DFT results

With r²SCAN, we obtain for Al3PdMn2 in P4/mmm (FM state) a magnetization M of 0.80 Bohr magnetons per atom.

Calculations on Heusler InAg2Gd (+2.25% [110]/[001] shear strain) with r²SCAN yield a magnetization M of 1.80 Bohr magnetons per atom.

With GGA-PBEsol, we obtain for NiIrFeNb in Pmmm (ferromagnetic alignment) a magnetization M of 0.39 Bohr magnetons per atom.

With vdW-DF2, we obtain for Fe3LaGe2 in P6_3/mmc (FM state) a magnetization M of 0.91 Bohr magnetons per atom.

With MGGAC, we obtain for CrLi2Br4 in C2/m (+1.6% equibiaxial strain in (010)) a magnetization M of 0.00 Bohr magnetons per atom.

With MGGAC, we obtain for FeMnO3 in P21/m (at 4 GPa) a magnetization M of 1.40 Bohr magnetons per atom.

Calculations on FeLiBr2I2 in C2 (-0.75% equibiaxial strain in (001)) with HSEsol yield a magnetization M of 0.00 Bohr magnetons per atom.

Measurements on unstrained Pt3V (I4/mmm) find a saturation moment per atom of 0.025 μB (4.2 K, high-field magnetization to 150 kOe). Calculations on D022 Pt3V in I4/mmm (+1.2% equibiaxial strain in (001)) with GGA-PBEsol yield a magnetization M of 0.09 Bohr magnetons per atom.

With MS-PBEl, we obtain for Sn2CoAg5 in R3m a magnetization M of 0.23 Bohr magnetons per atom.

Calculations on CoFeLa2O6 in R-3 (uniaxial strain ∥ [0001]: -1.5%) with HSE yield a magnetization M of 0.50 Bohr magnetons per atom.

With GGA-PBEsol, we obtain for CuCo7Ta3Nb in P3m1 (+3% [1-100]/[0001] shear strain) a magnetization M of 0.18 Bohr magnetons per atom.

As measured, unstrained IrU (P21/c) has a saturation moment per atom of 0.25 μB (2 K, magnetisation along the easy axis). With DFT-LDA, we obtain for IrU in P2_1/c (uniaxial strain ∥ [010]: +4.5%) a magnetization M of 0.52 Bohr magnetons per atom.

With PBEsol+SOC, we obtain for NiCoPt in P3m1 a magnetization M of 0.92 Bohr magnetons per atom.

Calculations on Al2Co5Mo in R-3m with r²SCAN+rVV10 (remark: doubtful) yield a magnetization M of 1.02 Bohr magnetons per atom.

With HSE12, we obtain for Ni3CoCa2 in C2/m (ε = +3.6% along [010], all other strain components zero) a magnetization M of 0.15 Bohr magnetons per atom.

Calculations on Ti3Cr2C2N3 in I4mm (at 8 GPa) with vdW-DF2 yield a magnetization M of 0.44 Bohr magnetons per atom.

Calculations on V2Al2BaO8 in P-3 with PBEsol+SOC yield a magnetization M of 0.15 Bohr magnetons per atom.

With MS2, we obtain for CuAuPtFe in I-4m2 a magnetization M of 0.92 Bohr magnetons per atom.

With HSEsol, we obtain for SrMnAs in P4/nmm (at 4.5 GPa) (remark: doubtful: it relaxed to a cell whose proportions differ from the given one's by over 8%) a magnetization M of 1.34 Bohr magnetons per atom.

Calculations on NbHf2CrN4 in C2/m (at the lattice parameters of CrTi2NbN4) with GGA-PBEsol yield a magnetization M of 0.09 Bohr magnetons per atom.

Calculations on FePt2Zn in P4/mmm (+2.4% biaxial strain in the (001) plane, other dimensions held) with GGA-PBEsol yield a magnetization M of 0.88 Bohr magnetons per atom.

With GGA-PBEsol, we obtain for AlTiS3 in Pnma a magnetization M of 0.20 Bohr magnetons per atom.

With r²SCAN, we obtain for Pb3SnMn2 in Fmm2 (-1.2% equibiaxial strain in (001)) a magnetization M of 1.14 Bohr magnetons per atom.

With sX-LDA, we obtain for VSb3Se8 in R-3m a magnetization M of 0.17 Bohr magnetons per atom.

Calculations on B2 AuTi (pressurized to 5 GPa) with GGA-PBEsol yield a magnetization M of 0.27 Bohr magnetons per atom.

Calculations on Al5Co2 in R-3m (FM state) with GGA-PBEsol yield a magnetization M of 0.14 Bohr magnetons per atom.

Calculations on Ir3Cr in P6_3/mmc with MVS yield a magnetization M of 0.28 Bohr magnetons per atom.

With r²SCAN+rVV10, we obtain for CoAlNb in P6_3/mmc (at the lattice parameters of NbRuCo) a magnetization M of 0.00 Bohr magnetons per atom.

With GGA-PBEsol, we obtain for Cu6Ni5Mn in Immm (pressurized to 9 GPa) a magnetization M of 0.39 Bohr magnetons per atom.

With SOGGA, we obtain for GaCo6Cu5 in Cmmm a magnetization M of 0.78 Bohr magnetons per atom.

With GGA-PBEsol, we obtain for Ni3Mg5O8 in R-3m (120° magnetic order) a magnetization M of 0.00 Bohr magnetons per atom.

Calculations on Ca4NiSe5 in R-3m with HSE yield a magnetization M of 0.20 Bohr magnetons per atom.